crystal  symmetry  case  functional  result  experiment
NaSrHfNbO6  F-43m  -  PBEsol  volume 13.1 Å3/atom  -
Hf2TiTe6  C2/m  -1% equibiaxial strain in (100)  rev-vdW-DF2  volume 29.4 Å3/atom  -
CdCr2Si2O8  P-3c1  -  PBE+U  cell length a 5.157 angstrom; lattice parameter c 15.60 angstrom  -
Al3B5Sb5As3  P3m1  -  r2SCAN  calculated density 4.981 g/cm3; average nearest-neighbour interatomic distance 2.274 angstrom; cell length a 3.795 angstrom; lattice parameter c 25.89 angstrom  -
InGa2BP4  P-42m  -  r2SCAN  calculated density 4.241 g/cm3; average nearest-neighbour interatomic distance 2.193 angstrom; cell length a 5.379 angstrom; lattice parameter c 5.264 angstrom; mean distance between the boron site and the 4 closest atoms 2.065 angstrom  -
NiSi2  Fm-3m  -  GFN1-xTB (tight binding)  volume 15.0 Å3/atom  volume = 13.17 Å³/atom (diffraction)
ZrNbSi  P-62m  -  PBEsol  calculated E_gap 0.00 eV  -
TiVS2Se2  P-3m1  -  LDA  total magnetic moment per atom 0.00 μB/atom  -